Calculated properties

Q: What does HSE12s give for B substituting for S in rock-salt ScS (Fm-3m) (12.5% B)?
A: The average DOS within approximately ±0.4 eV of the Fermi level is 0.300 states/eV per atom.

Task: estimate the PET-OMat-S+D3(BJ) (machine-learned potential) result for substitutional Hf on the Bi site (site 1 of 3) in Bi₃InSe₆ (Cm) (1 out of 9).
Answer: substitution energy -2.15 eV

Task: estimate the DFT-PBEsol result for a (001) thin film of PaCl₄ (≈8-Å-thick layer).
Answer: highest spin moment of any atom 0.971 μ_B

Task: estimate the DFT-r2SCAN result for CaRh₂Si₂(100) surface (I4/mmm) (thickness t = 4.0 Å) (remark: doubtful).
Answer: average DOS within approximately ±0.2 eV of the Fermi level 0.549 states/eV per atom

Task: estimate the DFT-HSE06 result for a (110) thin film of Mg₄In₃Ga₂ (~8 Å thick, indexed on the ordered crystal's axes).
Answer: calculated E_gap 0.00 eV

Q: What does DFT-HSE06 give for the (010) surface of Ba3Al4 (Immm) (12.7 Å film)?
A: The calculated E_gap is 0.00 eV.

Task: estimate the DFT-r2SCAN result for substitutional Ni on the Pt site (site 3 of 4) in Fe₂Pt₉Au (P4/mmm) (1 out of 36).
Answer: cell length a 3.904 angstrom, unit cell dimension c 11.79 angstrom, average bond length at the dopant site (12 nearest neighbors) 2.693 angstrom and atomic volume change ΔΩ/Ω0 -0.559 %

Task: estimate the BEEF-vdW result for substitutional Ti on the Nb site (next to 4 Ge, 4 Nb, 4 Ni and 1 Si) in Nb₂Ni₂GeSi (P4mm) (1 out of 8).
Answer: substitution energy -0.28 eV

Task: estimate the DFT (LDA) result for MgZn₂Se₂Te (Cm) (remark: doubtful: it includes the strain energy of another functional's geometry).
Answer: formation energy per atom -0.72 eV/atom

Q: What does AM05 give for a neutral H interstitial in La3MoO6 (R-3) (40-atom cell, from the pure elements) (remark: not the ground state; doubtful: it includes the strain energy of another functional's geometry)?
A: The defect formation energy is -0.07 eV.

Q: What does DFT-HSE06 give for the (110) surface of V4MoPt5 (P4/mmm) (3.8 Å film) (remark: doubtful: it includes the strain energy of another functional's geometry)?
A: The E_surf is 2.64 J/m^2.

Task: estimate the DFT-r2SCAN result for substitutional W on the Ta site in HfZrTa₂Ge₂ (I4mm) (1 out of 10).
Answer: substitution energy 0.35 eV

Task: estimate the DFT-r2SCAN result for substitutional Mo on the Pt site in L1₁-ordered PtCu (1 out of 16).
Answer: average DOS within approximately ±0.4 eV of the Fermi level 0.528 states/eV per atom

Task: estimate the DFT-PBEsol result for substitutional Cu on the Ni site (site 2 of 7) in CoNi₇Ge₄ (Pm) (1 out of 14).
Answer: average DOS within approximately ±0.4 eV of the Fermi level 0.504 states/eV per atom

Q: What does SG4 give for a neutral Ge vacancy (5-fold site) in LaAu2Ge2 (P4/nmm) (30-atom cell)?
A: The average DOS within approximately ±0.4 eV of the Fermi level is 0.425 states/eV per atom.

Task: estimate the DFT-r2SCAN result for Ba₄CuAu₃As₄ (Imm2).
Answer: average distance from Au to its 3 nearest neighbors 2.634 angstrom

Task: estimate the N12 result for a neutral Zn-on-Ga antisite defect (10-fold site) in Zn₇Ga₃ (P-1) (supercell of 30 atoms).
Answer: average DOS within approximately ±0.4 eV of the Fermi level 0.271 states/eV per atom

Q: What does DFT-PBEsol give for BaPtZn3 (Cmc21)?
A: The calculated E_gap is 0.00 eV.

Q: What does MS-PBEl give for YbAl₂Si₂(11-20) surface (P-3m1) (thickness t = 8.3 Å) (remark: doubtful: it includes the strain energy of another functional's geometry)?
A: The E_surf is 0.97 J/m^2.

Task: estimate the DFT-HSE06 result for substitutional Fe on the Nb site in Nb₄O₅ (P4₂/nmc) (1 out of 16).
Answer: near-EF spin polarization -10.79 %, net spin magnetic moment per cell 1 μ_B and highest spin moment of any atom 3.451 μ_B

Q: What does DFT-HSE06 give for Ta₂O₅ (Cmmm)?
A: The calculated largest spacing between adjacent energy levels near the Fermi level is 3.591 eV and the calculated E_LUMO − E_HOMO is 3.591 eV.
When Ta2O5 (Amm2) is measured, the band gap is 4.0 eV (powder, diffuse reflectance).

Task: estimate the Stillinger-Weber (force field) result for CdHg₂Zn₂Se₅ (Imm2).
Answer: lowest q = 0 optical phonon frequency ν_opt (minus sign if imaginary) 41.17 cm-1

Q: What does DFT-r2SCAN give for MoMnFeAl(110) surface (F-43m) (thickness t = 8.2 Å) (remark: doubtful)?
A: The total magnetic moment per atom is 1.17 μ_B/atom.

Task: estimate the DFT-r2SCAN result for substitutional La on the Ti site in δ′-Ti₂N (1 out of 20).
Answer: average DOS within approximately ±0.4 eV of the Fermi level 0.539 states/eV per atom

Q: What does DFT-PBEsol give for Ni(111) surface (Fm-3m) (thickness t = 6.0 Å)?
A: The work function Φ is 5.18 eV.
Experimentally, it has a work function of 5.24 eV (single crystal, (111) face, recommended from several methods).

Q: What does DFT-HSE06 give for substitutional Au on the Zn site (site 3 of 5) in CdZn₅Se₃Te₃ (Cm) (1 out of 15) (remark: doubtful: it includes the strain energy of another functional's geometry)?
A: The substitution energy is 2.44 eV.

Task: estimate the DFT-PBEsol result for the (101) surface of Ta4CoSi (P4/mcc) (5.8 Å film).
Answer: average DOS within approximately ±0.2 eV of the Fermi level 0.995 states/eV per atom

Q: What does DFT-HSE06 give for BaRh₂Zn(11-20) surface (R3m) (thickness t = 10.9 Å)?
A: The work function Φ is 3.12 eV.

Task: estimate the DFT-r2SCAN result for HfPdZn₂(110) surface (F-43m) (thickness t = 6.7 Å).
Answer: mean distance to the closest neighbouring atom 2.629 angstrom, film thickness (nucleus to nucleus) 5.251 angstrom and min. internuclear distance 2.588 angstrom

Q: What does DFT-r2SCAN give for substitutional Ta on the W site in WMoS₂Se₂ (Pmn2₁) (1 out of 4)?
A: The calculated largest spacing between adjacent energy levels near the Fermi level is 0.562 eV and the calculated E_LUMO − E_HOMO is 0.000 eV.
In experiments on WMoS2Se2 (alloy, P63/mmc), the optical gap is 1.74 eV (nanostructure, UV-Vis absorbance).

Q: What does DFT-HSE06 give for Y₃GeC(100) surface (Cmcm) (thickness t = 3.7 Å) (remark: doubtful: it includes the strain energy of another functional's geometry)?
A: The E_surf is 0.99 J/m^2.

Task: estimate the DFT-HSE06 result for MnSe₂O₅(001) surface (C2/c) (thickness t = 5.1 Å).
Answer: E_vac − E_CBM 2.22 eV